DFT results

We ran PET-OMATPES (a learned potential that was trained on r2SCAN), at its own relaxed structure and not DFT's on B1 LiF and found that its cell volume per atom is 7.8 A^3/atom. When it is measured, the volume is 8.17 Å³/atom (diffraction).
We ran SCAN on Tm2CdS4 in Fd-3m and found that its ΔH$_{f}$ is -1.93 eV atom⁻¹.
We ran r2SCAN+rVV10, corrected for spin-orbit coupling on Ir$_{2}$S$_{3}$ in Pbcn and found that its theoretical band gap is 1.05 eV.
We ran PBEsol on C15 ZrFe2 in Fd-3m and found that its isotropic shear modulus is 73.4 GPa, its isotropic Young's modulus is 193 GPa, its isotropic transverse contraction ratio is 0.317, its elastic stiffness constant C$_{11}$ is 252 GPa, its elastic stiffness constant C$_{12}$ is 138 GPa and its elastic stiffness constant C$_{13}$ is 138 GPa. Experimentally, it has a shear modulus of 75.6 GPa (C15 Laves, polycrystal, corrected for porosity, ultrasonic pulse-echo), a Young's modulus of 186 GPa (polycrystal, sound velocities) and a Poisson's ratio of 0.26 (polycrystal, derived from the sound-velocity E and G of Okada et al.).
We ran r2SCAN+rVV10 on CuV2S4 in Fd-3m and found that its cell volume per atom is 16.9 A^3/atom.
When cubic Laves phase GdAl$_{2}$ is calculated with optB86b-vdW, the unit-cell edge length a is 7.876 Å. As measured, GdAl2 (Fd-3m) has a = 7.9 Å (Cu2Mg type).
We ran AM05 on rock-salt PbTe in Fm$\bar{3}$m and found that its elastic stiffness constant C$_{33}$ is 118 GPa, its elastic stiffness constant C$_{44}$ is 14.9 GPa and its elastic stiffness constant C$_{66}$ is 14.9 GPa. In experiments on it, the C44 is 13.2 GPa (single crystal).
When Ti3AlC2 in P63/mmc is calculated with MS2, the isotropic shear modulus is 140 GPa, the isotropic Young's modulus is 329 GPa, the isotropic transverse contraction ratio is 0.175, the elastic stiffness constant C$_{11}$ is 382 GPa, the elastic stiffness constant C$_{12}$ is 78.3 GPa and the elastic stiffness constant C$_{13}$ is 71.2 GPa. In experiments on Ti3AlC2 (P63/mmc), the shear modulus is 124 GPa (295 K, pulse-echo ultrasound), the Young's modulus is 297.5 GPa (295 K, pulse-echo ultrasound) and the Poisson's ratio is 0.2 (295 K, pulse-echo ultrasound).